Simulation summary

Compound & Space group & Case & Functional & Remark & Result & experimental value \\
\hline
tetragonal Ti2NbWCu2 & P4mm & - & HSE06 & - & volume 15.1 Å³ per atom & - \\
Ba$_3$AuGa & #69 & neutral barium vacancy defect (4-fold site), calculated in a cell of 30 atoms & PBEsol & - & density of states within about 0.4 eV of the Fermi level 0.824 states/eV per atom & - \\
CaTiF$_6$ (calcium hexafluorotitanate) & #225 & - & r2SCAN & - & volume 17.6 Å³ per atom & CaTiF6 (R-3m): volume 16.99 Å³/atom (diffraction) \\
Pd8Zn2P & P4/mmm & Al substituting for Zn, 1 in 8 & r2SCAN+D3(BJ) & - & density of states within about 0.4 eV of the Fermi level 0.597 states/eV per atom & - \\
In$_2$GaTe$_2$Se (100) surface & #107 & slab thickness = 4.2 Å & r2SCAN & - & surface energy 0.17 J/m² & - \\
CaYAuGe (110) surface & #216 & slab thickness = 7.5 Å & HSE06 & doubtful & density of states within about 0.2 eV of the Fermi level 0.168 states/eV per atom & - \\
Y$_2$RhGa$_3$ & - & thin (10$\bar{1}$0)-oriented layer, approximately 14 Å thick, indexed in the ordered unit cell, with In on the outermost Ga sites & PBEsol & - & mean distance to the nearest neighbour 2.753 Å; height between the outermost atoms 13.29 Å; distance from a replaced site to the nearest atom of the rest of the film 2.909 Å & - \\
Hg$_3$Se$_2$Cl$_2$ & #199 & bismuth dopant on a selenium site, 1/8 substitution & r2SCAN & - & net spin moment of the cell 0.997 μB; largest spin moment on one atom 0.192 μB & - \\
A15 niobium-germanium & #223 & yttrium dopant on a niobium site, 1/24 substitution & PBEsol & - & substitution energy 1.18 eV & - \\
HfPdAgIn (110) surface & #216 & slab thickness = 9.3 Å & r2SCAN & - & work function 4.41 eV & - \\
Ta$_2$Ru$_5$Al$_3$ & #2 & - & r2SCAN & - & lattice constant a 4.324 Å; lattice constant b 5.281 Å; lattice constant c 6.851 Å & - \\
Sc4Ru3Co & I4/mmm & - & SevenNet-0 (machine-learned potential) & - & volume 16.3 Å³ per atom & - \\
Co$_2$Pt$_2$Ni$_4$Si$_3$Ge & #107 & - & SOGGA & doubtful: it includes the strain energy of another functional's geometry & energy of mixing from CoPtNi2Ge2 and CoPtNi2Si2 in the P4mm structure 1.151 meV/atom & - \\
Y3AlO & Pm-3m & Lu substituting for Y, 1 in 24 & r2SCAN & - & substitution energy 0.18 eV & - \\
SnS (tin(II) sulfide) & #129 & (001) surface, slab thickness = 23.0 Å & HISS+SOC & - & electron affinity 3.43 eV & SnS (Pnma): electron affinity 3.65 eV (single crystal, 300 K, XPS and IPES) \\
RbKCl2 & Fm-3m & - & HSE06 & - & theoretical widest gap near the Fermi level 6.339 eV; theoretical gap between filled and empty levels 6.339 eV & - \\
FeCoNi$_4$ & #6 & - & PBEsol & - & density of states within about 0.4 eV of the Fermi level 1.022 states/eV per atom; spin polarisation near the Fermi level -57.69 %; largest spin moment on one atom 2.715 μB & - \\
Zr$_2$PdAu$_3$ & #99 & neutral zirconium on the gold site (next to 5 Au and 5 Zr), calculated in a cell of 24 atoms & r2SCAN & - & mean outward shift of the defect site's first shell of neighbours 0.031 Å; largest shift of a host atom 0.085 Å & - \\
TaW$_3$S$_8$ & #44 & - & r2SCAN & - & density of states within about 0.4 eV of the Fermi level 0.222 states/eV per atom & - \\
B20 PdGa & - & tin dopant on a gallium site, 1/16 substitution & OFR2 & - & density of states within about 0.4 eV of the Fermi level 0.248 states/eV per atom & - \\
FeNiSnO4 & Imma, orthorhombic & Ni_Sn^0 center, 28-atom cell & optPBE-vdW & - & density of states within about 0.4 eV of the Fermi level 0.377 states/eV per atom; spin polarisation near the Fermi level -79.75 %; largest spin moment on one atom 3.653 μB & - \\
MgSc$_{14}$Hf & #123 & neutral scandium vacancy defect (site 5 of 5), 32-atom host supercell, chemical potentials taken from the elemental phases & MACE-MPA-0 (machine-learned potential) & - & defect formation energy 1.71 eV & - \\
TlMnVBr6 & P312 & neutral Br vacancy, 27-atom cell, from the pure elements & r2SCAN & doubtful: the run may have ended in a false, metastable or unconverged electronic or spin state & defect formation energy 1.26 eV & - \\
wurtzite-stannite CZGS & - & bismuth dopant on a sulfur site (site 1 of 3), 1/16 substitution & MACE-MPA-0 (machine-learned potential) & - & substitution energy 1.98 eV & - \\
Ta2VFe & P4/mmm & (110) surface, 4.3 Å film & PBEsol+DMFT & - & largest lasting moment of a d shell in the paramagnet 0.504 μB; largest instantaneous moment of a d shell 1.932 μB; mass enhancement of the quasiparticles 1.262 & - \\
Ca$_3$PdZn$_8$ (100) surface & #12 & slab thickness = 13.1 Å & optB88-vdW & - & theoretical band gap 0.00 eV & - \\
Mg$_{14}$GaSn & #38 & neutral magnesium vacancy defect (site 6 of 7), 32-atom host supercell, chemical potentials taken from the elemental phases & HSE06 & doubtful: it includes the strain energy of another functional's geometry & defect formation energy 0.53 eV & - \\
Pt$_7$SnSb$_2$ (100) surface & #139 & slab thickness = 7.9 Å & HSE06 & doubtful: it includes the strain energy of another functional's geometry & surface energy 1.32 J/m² & - \\
BaMoFeP2 & I-4m2 & (100) surface, 5.8 Å film & r2SCAN & - & density of states within about 0.2 eV of the Fermi level 0.414 states/eV per atom; spin polarisation near the Fermi level -11.07 %; largest spin moment on one atom 2.633 μB & - \\
CaRh$_6$Ge$_3$Sb & #187 & indium dopant on a germanium site, 1/9 substitution & PBEsol & - & density of states within about 0.4 eV of the Fermi level 0.420 states/eV per atom & - \\
Sr$_8$Ag (001) surface & #139 & slab thickness = 8.8 Å & r2SCAN & doubtful & density of states within about 0.2 eV of the Fermi level 1.072 states/eV per atom & - \\
TaW & Fd-3m & (110) surface, 9.1 Å film & HSE06 & doubtful: it includes the strain energy of another functional's geometry & surface energy 3.12 J/m² & - \\